Calculated properties

Q: What does PBEsol give for rhombohedral Sr-Ti-Ni-Bi compound SrTiNi2Bi2 in R3m?
A: The average volume per atom is 22.0 Å3/atom.

Experimentally, LiMgPtSn (F-43m) has a volume of 16.36 Å³/atom (diffraction).
Task: estimate the optB88-vdW result for cubic Li-Mg-Pt-Sn compound LiMgPtSn in F-43m.
Answer: average volume per atom 17.3 Å3/atom

Task: estimate the Stillinger-Weber (force field) result for trigonal Zn8S7Se in P3m1 (+3% [0001] uniaxial strain).
Answer: average volume per atom 20.4 Å3/atom

Experiment gives MnS2 (Pa-3) a volume of 18.76 Å³/atom (diffraction).
Q: What does SevenNet-l3i5 (machine-learned potential) give for orthorhombic manganese disulfide in Pnnm?
A: The average volume per atom is 14.2 Å3/atom.